{"formula": "clinopyroxene magnesium metagermanate (001)", "sg": "C2/c, No. 15", "case": "7.6 Å thick film", "xc": "GGA-PBEsol", "ionization potential [eV]": 6.60}
{"formula": "silica (SiO2)", "sg": "Cc, No. 9", "xc": "GGA-PBEsol", "theoretical direct gap E_g,dir [eV]": 6.840, "lab value": "SiO2 (P42/mnm): optical gap 8.75 eV (single crystal, 290 K, optical absorption threshold)"}
{"formula": "TiNiSi4 (11-20)", "sg": "R-3m, No. 166", "case": "3.6 Å thick film", "xc": "GGA-PBEsol", "workfunction [eV]": 4.35}
{"formula": "Hf2Ti4C3N3", "sg": "C2, No. 5", "case": "neutral vacancy on the titanium sublattice (site 1 of 2), 36-atom host supercell", "xc": "r2SCAN meta-GGA", "mean outward relaxation of the nearest neighbours around the defect [Å]": 0.114, "largest displacement of a host atom [Å]": 0.159}
{"formula": "strontium telluride (SrTe)", "case": "slab model of the (110) surface, ~9 Å thick, outermost Sr replaced by Ba", "xc": "GGA-PBE", "electron affinity [eV]": 2.37}
{"formula": "Ti2CN", "sg": "P4/mmm, No. 123", "xc": "GGA-PBEsol", "a-axis length [Å]": 3.004, "length of lattice vector c [Å]": 4.247}
{"formula": "HfTi2VSi4", "sg": "Pmmm, No. 47", "xc": "PET-OMat-S (machine-learned potential)", "cell volume per atom [Å³ per atom]": 15.0}
{"formula": "ScAgCdAl (110)", "sg": "F-43m, No. 216", "case": "9.4 Å thick film", "xc": "GGA-PBEsol", "workfunction [eV]": 4.22}